Calculated properties

With GW (G0W0@PBEsol), we obtain for β-GeTe a theoretical smallest direct gap of 0.381 eV. With GGA-PBEsol, we obtain for Bi2O2S (space group I4/mmm, tetragonal) (constrained to the Bi2O2Se lattice) a mean distance to the nearest neighbour of 2.511 Å and a mean distance from the S site to its 20 nearest neighbours of 3.518 Å. Calculations on Hg2HfZrSi2 (space group P-3m1) with GGA-PBEsol yield a density of states within about 0.2 eV of the Fermi level of 0.735 states/eV per atom. When GaN (wurtzite, P63mc) is measured, the band gap is 3.44 eV (300 K). Calculations on GaN (space group P6_3/mmc, hexagonal) with GW (G0W0@PBE) yield a theoretical band gap of 2.13 eV. With vdW-DF-cx, we obtain for IrMn (space group C2/m, monoclinic) a magnetic moment of 0.00 μB per atom. Calculations on Sc6InN7 (space group R-3m, rhombohedral) ((0001) plane strained biaxially by +3%) with SCAN yield a theoretical smallest direct gap of 1.644 eV. With GGA-PBEsol, we obtain for In2GaP3 (space group Imm2, orthorhombic) (uniaxial strain ε = -0.8% along [010]) (remark: without LO-TO splitting) a highest zone-center phonon of 363 cm⁻¹. With WC, we obtain for HfMoCN (space group P3m1, trigonal) ((0001) plane strained biaxially by +1.5%) a density of states within about 0.2 eV of the Fermi level of 0.417 states/eV per atom, a mean Fermi velocity of 3.859 10⁵ m/s, an energy relative to the unstrained cell of 9.813 meV/atom and a mean in-plane stress, positive in tension of 8.766 GPa. Calculations on cubic Rb2KFeF6 (constrained to the Rb2KScF6 lattice) with r²SCAN yield a largest spin moment on one atom of 4.269 μB. With GGA-PBEsol, we obtain for NiCu2 (space group Fm-3m, cubic) (remark: without LO-TO splitting) a highest zone-center phonon of 271 cm⁻¹. Calculations on SiSn (space group P6_3mc, hexagonal) with GGA-PBE yield a shear modulus (Hill average) of 37.28 GPa, a Young's modulus (Hill average) of 91.02 GPa, a Poisson's ratio (Hill average) of 0.221, a Vickers hardness (empirical estimate) of 5.629 GPa and a longitudinal speed of sound in a polycrystal of 4.904 km/s. With MACE-MPA-0 (machine-learned potential), we obtain for In2NAs (space group Pmn2_1, orthorhombic) ((001) plane strained biaxially by +1.2%) an energy relative to the unstrained cell of 2.461 meV/atom and a mean in-plane stress, positive in tension of 1.499 GPa. Calculations on ZnCdO2 (space group Cm, monoclinic) ((010) plane strained biaxially by -2%) with PET-OMAD-S (machine-learned potential) yield an energy relative to the unstrained cell of 4.201 meV/atom and a mean in-plane stress, positive in tension of -2.270 GPa. Calculations on CoCu3 (space group Pmmm, orthorhombic) ((001) plane strained biaxially by +3%) with SevenNet-l3i5 (machine-learned potential) yield an energy relative to the unstrained cell of 19.90 meV/atom and a mean in-plane stress, positive in tension of 8.938 GPa. With GGA-PBEsol, we obtain for Ru2GeSi (space group Pmn2_1, orthorhombic) a density of states within about 0.2 eV of the Fermi level of 0.751 states/eV per atom. With LDA, we obtain for Cu2InGaSe4 (space group I-4) (+1% biaxial strain in the (001) plane) an energy relative to the unstrained cell of 1.011 meV/atom and a mean in-plane stress, positive in tension of 0.716 GPa. With r²SCAN, we obtain for Pb2HfTiO6 (space group P4/mmm) (remark: doubtful) an electron effective mass of 0.80 electron masses. Calculations on PtSe2 (space group P-3m1, trigonal) (constrained to the PtS2 lattice) with PBE+D3(BJ) yield a lowest optical phonon at the zone centre (negative if imaginary) of 170.2 cm⁻¹. With GGA-PBEsol, we obtain for BaFe2PbO6 (space group P4/mmm, tetragonal) (-2.4% (001) biaxial strain, out-of-plane dimension fixed) a mean distance to the nearest neighbour of 2.050 Å, a shortest distance from Ba to its first shell of neighbours of 2.668 Å and a longest distance from Ba to its first shell of neighbours of 2.727 Å. Calculations on Co3Al (space group Immm, orthorhombic) with MACE-MPA-0 (machine-learned potential) yield a volume of 11.5 Å³ per atom. Experiment gives unstrained ZnS (8-layer polytype, P63mc) a volume of 19.71 Å³/atom (diffraction). Calculations on 8H-ZnS (space group P63mc) (+1% uniaxial strain along [0001]) with SevenNet-l3i5 (machine-learned potential) yield a volume of 20.3 Å³ per atom. Calculations on Co4GeSi (space group Pmc2_1, orthorhombic) (FM spin arrangement) with GGA-PBEsol yield a magnetic moment of 0.20 μB per atom. With MACE-MPA-0 (machine-learned potential), we obtain for ZrGeSi2O8 (space group P3) a lowest optical phonon at the zone centre (negative if imaginary) of -36.10 cm⁻¹. With MACE-MPA-0 (machine-learned potential), we obtain for ZnP4 (space group P4_12_12, tetragonal) (ε = +2.4% along [100], all other strain components zero) an energy relative to the unstrained cell of 0.177 meV/atom and a uniaxial stress, positive in tension of 1.611 GPa. Calculations on In2AlP2As (space group P3m1) (at 1.5 GPa) with r²SCAN yield a volume of 24.2 Å³ per atom. Calculations on In2AlAs3 (space group P3m1, trigonal) with r²SCAN yield a shear modulus (Hill average) of 33.39 GPa, a Young's modulus (Hill average) of 85.26 GPa, an elastic constant C11 of 114.2 GPa, an elastic constant C12 of 41.24 GPa and an elastic constant C13 of 34.26 GPa. With GGA-PBE, we obtain for CdAu3 (space group Pm-3m, cubic) a theoretical band gap of 0.00 eV. Experiment gives unstrained La (Fm-3m) a volume of 37.30 Å³/atom (diffraction). Calculations on hexagonal close-packed La ((0001) plane strained biaxially by +1.6%) with GGA-PBEsol yield a volume of 35.5 Å³ per atom. Calculations on In4GaAs2Sb3 (space group R3m) (+3% biaxial strain in the (001) plane) with GGA-PBE yield a strain normal to the (001) plane of -1.675 %. Calculations on NbMo2ReS8 (space group P-6m2, hexagonal) with GGA-PBEsol yield a magnetic moment of 0.00 μB per atom. With PBE+D3(BJ), we obtain for a freestanding sheet of CdInAlO4 (remark: doubtful) an ionization energy of 4.83 eV. Calculations on Ge3S2Te (space group P-3m1, trigonal) with LDA (remark: doubtful: the gap is so narrow that the bands may be crossed or inverted) yield a theoretical smallest direct gap of 0.054 eV.